DFT results

Formula; Symmetry; Functional; Calculated E_gap [eV]; experiment
La₄Pb₂O (lanthanum lead oxide); #139; DFT (r2SCAN); 0.00; -
hafnium triselenide; #11; HSE06+D3; 0.64; band gap 1.02 eV
Li2BaSiS4; I-42m; hybrid DFT (HSE06); 3.69; -
K1 S2 Sb1; #14; hybrid DFT (HSE06); 2.58; K1 S2 Sb1 (C2/c): band gap 1.67 eV (polycrystal, 300 K, database entry flagged as not calculated)
Ga1 Sb3 Te6; #160; HSE06+D3; 0.00; -
As2 Ge1 Te4; #166; r²SCAN+D4; 0.29; -
ordered Hg₀.₂Cd₀.₈S; #119; hybrid DFT (HSE06); 1.68; -
Al1 N3 Si1 Sr1; #9; DFT (r2SCAN); 3.87; -
Na6 O24 Sc1 Si6 Ta3; #1; hybrid DFT (HSE06); 5.52; -
O6 Si2 Zr1; #15; DFT (r2SCAN); 4.66; -
As4 Ge1 Si1 Zn2; #82; TASK; 1.37; -
ScInSe₂ (scandium indium selenide); #166; hybrid DFT (HSE06); 0.54; -